First-principles data

* KBiHf₂O₆ (Amm2, no. 38): PBE+U hole mass (harmonic mean over directions) 1.753 m_e
* cubic KNbO₃, -1.2% uniaxial strain parallel to [111]: PET-MAD-S 1.6 (machine-learned potential) energy relative to the unstrained cell 1.310 meV/atom, uniaxial stress, positive in tension -2.704 GPa
* TiNiCu (I4mm, no. 107), +2% uniaxial strain parallel to [110]: vdW-DF2 density of states within about 0.2 eV of the Fermi level 0.537 states/eV per atom, mean Fermi velocity 3.302 10⁵ m/s, energy relative to the unstrained cell 3.744 meV/atom, uniaxial stress, positive in tension 4.441 GPa
* CdSb (P4/mmm, no. 123): optB88-vdW density of states within about 0.2 eV of the Fermi level 0.466 states/eV per atom
* HfZrTi3N5 (Imm2): GGA-PBE lattice constant a 3.103 Å, lattice constant b 4.407 Å, lattice constant c 15.50 Å, density 7.572 g/cm³, mean distance to the nearest neighbour 2.158 Å
* zinc-blende GaAs (F-43m), +4.5% shear strain between [110] and [001]: LDA (remark: doubtful: the gap is so narrow that the bands may be inverted) mean electron effective mass 0.02 m_e; vs experiment: unstrained GaAs (F-43m): electron mass = 0.067 m_e (bulk)
* Ta₂VNbO₁₀ (Amm2, no. 38), at 5 GPa: MS2 (remark: doubtful) hole mass (harmonic mean over directions) 1.873 m_e
* Ge₂Sc₂Te₅ (P3̄m1, no. 164): LDA formation energy -0.7 eV/atom
* Sn (Pm-3m): optB88-vdW density of states within about 0.4 eV of the Fermi level 0.589 states/eV per atom
* YIn₂GaO₆ (R3, no. 146): revTPSS volume 12 Å³/atom
* L12-ordered CuPt₃: EAM (force field) shear modulus (Hill average) 75.36 GPa, Young's modulus (Hill average) 206.4 GPa, elastic constant C11 330.0 GPa, elastic constant C12 229.2 GPa, elastic constant C44 98.67 GPa
* CdMnTe₂ (P4/mmm, no. 123): HSE06 (remark: not the ground state) computed band gap 0.0 eV; vs experiment: CdMnTe2 (alloy, F-43m): band gap = 2.2 eV (293 K, optical absorption edge)
* Mn3GaP (Pm-3m): GGA-PBEsol (remark: not the ground state; doubtful: it includes the strain energy of another functional's geometry) formation energy 0.3 eV/atom
* Pb₂AlTaO₆ (Fm3̄m, no. 225): MACE-MPA-0 (machine-learned potential) shear modulus (Hill average) 80.40 GPa, Young's modulus (Hill average) 207.7 GPa, elastic constant C11 243.5 GPa, elastic constant C12 127.7 GPa, elastic constant C44 100.2 GPa, Poisson's ratio (Hill average) 0.292
* B5NP2As2 (R3m): PET-MAD-S 1.6 (machine-learned potential) (remark: without LO-TO splitting) highest zone-center phonon frequency 999 cm-1
* InGa₃P₃Sb (Pmm2, no. 25), -2.4% uniaxial strain parallel to [100]: r²SCAN density of states within about 0.2 eV of the Fermi level 0.022 states/eV per atom